Simulation summary

According to DFT-PBE, ZrTi2O (Cmmm) has an average DOS within approximately ±0.2 eV of the Fermi level of 0.719 states/eV per atom.

According to DFT (LDA), MoTiPb2O6 (No. 225) (remark: doubtful) has a maximum site-projected spin moment of 0.000 μ_B.

According to rSCAN, Cu2SrS2 (No. 139) (lattice fixed to that of BaCu2S2) has a calculated smallest direct gap of 1.218 eV.

According to DFT-PBE, Nd3Ni2Sn7 (Cmmm) has a unit-cell edge length a of 4.623 Å, a lattice parameter b of 27.58 Å and a lattice constant c of 4.586 Å.

According to SevenNet-0 (machine-learned potential), CdHg2ZnTe4 (Pmm2) has a bulk modulus B_0 of 36 GPa.

At the DFT-PBE level, a two-dimensional crystal of SnTe (remark: doubtful: the k-points may have missed a band edge, or a crossing of bands) shows a valence band maximum below the vacuum level of 4.14 eV.

Experiment gives HfSiO4 (I41/amd) a volume of 10.73 Å³/atom (diffraction). At the DFT-PBEsol level, HfSiO4 (No. 187) shows an average volume per atom of 23.0 Å3/atom.

According to DFT-PBEsol, NiPdCoFe3 (No. 38) has an average DOS within approximately ±0.2 eV of the Fermi level of 0.858 states/eV per atom, a near-E_F spin polarization of -53.03 % and a maximum site-projected spin moment of 2.772 μ_B.

According to vdW-DF-cx, Ti3BaO6 (No. 123) (remark: doubtful: it includes the strain energy of another functional's geometry) has a ΔH_f of -3.01 eV atom⁻¹.

According to DFT-PBE, a two-dimensional crystal of Sn2MgO3 (uniaxial ε = +1% along the shortest lattice translation) has a valence band maximum below the vacuum level of 4.90 eV.

According to HSE06@PBE, SnHfSiGeO8 (No. 119) has a calculated band gap of 4.36 eV.

At the Tersoff (force field) level, ordered Ge0.3125Si0.6875 (No. 6) (+1% (001) biaxial strain, out-of-plane dimension fixed) shows a total energy per atom referenced to zero strain of 2.877 meV atom⁻¹ and a half-trace of the in-plane stress tensor (compression negative) of 2.173 GPa.

When Sn4Na9 (Cmcm) is measured, the volume is 28.99 Å³/atom (diffraction). According to PET-OMat-S (machine-learned potential), Sn4Na9 (No. 63) has an average volume per atom of 28.9 Å3/atom.

According to DFT-PBEsol, Ta2O5 (Pmmn) (+1.5% uniaxial strain along [001]) (remark: doubtful) has a directionally averaged hole effective mass (harmonic mean) of 2.286 m0.

According to CHGNet 0.3.0 (machine-learned potential), Pt2LaSi2 (No. 139) has an average volume per atom of 18.5 Å3/atom.

According to DFT-r2SCAN, a sheet of Sn2GeS6 has an electron affinity of 5.33 eV.